compound	symmetry	case	functional	remark	result	experimental value
Ta3In2Te6	R32	-	PBEsol	-	average DOS within approximately ±0.4 eV of the Fermi level 0.428 states/eV per atom	-
ZnGa2GeN4	I-42m	-	PBEsol	-	polycrystalline shear modulus in the Voigt-Reuss-Hill approximation 102.8 GPa; Young's modulus (Voigt–Reuss–Hill average) 260.4 GPa; elastic modulus C11 266.4 GPa; elastic modulus C12 142.8 GPa; elastic modulus C13 147.6 GPa	-
Co2Al3	P-3m1	-1% biaxial strain in the (11-20) plane	WC	-	average DOS within approximately ±0.2 eV of the Fermi level 0.768 states/eV per atom	-
CuAl2-type Ta2Ni	-	-	SOGGA	-	cell volume per atom 15.1 A^3/atom	volume 15.55 Å³/atom (diffraction)
2H-TaSe2	P63/mmc	+2.4% uniaxial strain along [1-100], other dimensions held	r2SCAN+D3(BJ)	-	average DOS within approximately ±0.2 eV of the Fermi level 0.797 states/eV per atom; strain-induced change in total energy 6.454 meV atom⁻¹; σ_uniaxial (tensile > 0) 3.836 GPa	-
ordered Sn0.5Si0.125Ge0.375	R3m	+1.5% uniaxial strain along [0001]	GFN1-xTB (tight binding)	-	strain-induced change in total energy 1.327 meV atom⁻¹; σ_uniaxial (tensile > 0) 1.136 GPa	-
scandium oxide	Pbcn	-	rigid-ion Morse (force field)	-	cell volume per atom 11.4 A^3/atom	Sc2O3 (Ia-3): volume 11.89 Å³/atom (296 K, diffraction)
Cu2SnSiP4	I-4	-	PET-OMAD-S (machine-learned potential)	-	cell volume per atom 19.0 A^3/atom	-
Pb2HgSn3S6	C2/m	-	PBEsol	doubtful: the gap is so narrow that the bands may be crossed or inverted	calculated minimum vertical band gap 0.224 eV	-
Na3SbF6	R3	-	RS-DDH	-	calculated minimum vertical band gap 7.664 eV	-
Ta6VFe	Cmmm	-	PBEsol	-	cell volume per atom 16.2 A^3/atom	-
RuN3O3Br	P63mc	-	PBEsol+DMFT	-	largest long-lived d-shell local moment in the paramagnetic state 0.000 Bohr magnetons; max. d-shell μ_inst 1.619 Bohr magnetons	-
VTl2F4	I4/mmm	-3% biaxial strain in the (110) plane, other dimensions held	PBEsol	-	net magnetic moment μ 0.40 μB/atom	-
CaLaAlS4	P21/m	-	PBEsol	-	calculated energy gap 1.38 eV	-
TiNi3Ge2	P63/mmc	-	SCAN	doubtful: it includes the strain energy of another functional's geometry	formation energy -0.50 eV per atom	-
NbRu3	I4/mmm	-2.4% uniaxial strain along [001]	HSE06	-	calculated energy gap 0.00 eV	unstrained NbRu3 (phase not stated): band gap 0 eV (a metal, no gap)